Computed values

## Y₄Ru₂Ag(10-11) slab in R-3m, d_slab = 8.2 Å
r2SCAN+SOC results
WF: 2.45 eV

## Mn₂Fe₃Al₄(10-10) slab in P-3m1, d_slab = 14.1 Å
PBEsol results
calculated energy band gap: 0.00 eV

## BaCa₃Al₈ in R3m, neutral aluminum vacancy (V(Al)) (site 3 of 4), 48-atom supercell
HSE06 results
density of states N(E) averaged over approximately EF ± 0.4 eV: 0.424 states/eV per atom

## Nb₁₄B₁₃S in C2
mBEEF results
density of states N(E) averaged over approximately EF ± 0.4 eV: 0.306 states/eV per atom

## La₂Pd₂Cu in C2/m, silver atom occupying a copper lattice site (Ag(Cu)), 1 of 6 replaced
HSE06 results
density of states N(E) averaged over approximately EF ± 0.4 eV: 0.584 states/eV per atom

## TiAu2 in I4/mmm, Ni substituting for Au, 1 in 18
PBEsol results
density of states N(E) averaged over approximately EF ± 0.4 eV: 0.685 states/eV per atom
spin polarization around the Fermi energy: 10.60 %
cell spin magnetic moment: 1.369 μ_B
largest on-site spin moment: 0.134 μ_B

## HfSnPtS₂Se₄ in Cm
LDA results
remark: doubtful: it includes the strain energy of another functional's geometry
enthalpy of formation: -0.77 eV atom⁻¹

## MgYNi₂Si₂(11-20) slab in P-3m1, d_slab = 4.0 Å
r2SCAN results
WF: 3.93 eV

## ceria (CeO2) in Fm-3m, W substituting for Ce, 1 in 16
HSEsol results
calculated largest eigenvalue gap in the neighborhood of the Fermi level: 2.704 eV
calculated gap between the highest occupied and lowest unoccupied levels: 0.487 eV
cell spin magnetic moment: 2 μ_B
largest on-site spin moment: 1.312 μ_B
lab value: undoped CeO2 (fluorite, Fm-3m): band gap = 3.25 eV (powder, diffuse reflectance)

## V4AlC2P in P-6m2, (11-20) surface, 4.4 Å film
HSE06 results
WF: 4.34 eV

## TaRhP in Pnma, Sb substituting for P, 1 in 8
OFR2 results
remark: doubtful: it includes the strain energy of another functional's geometry
ΔE_sub: 2.21 eV

## monoclinic Ba₂TiO₄, cesium atom occupying a barium lattice site (Cs(Ba)) (6-fold site), 1 of 8 replaced
r2SCAN results
cell spin magnetic moment: 1 μ_B
largest on-site spin moment: 0.447 μ_B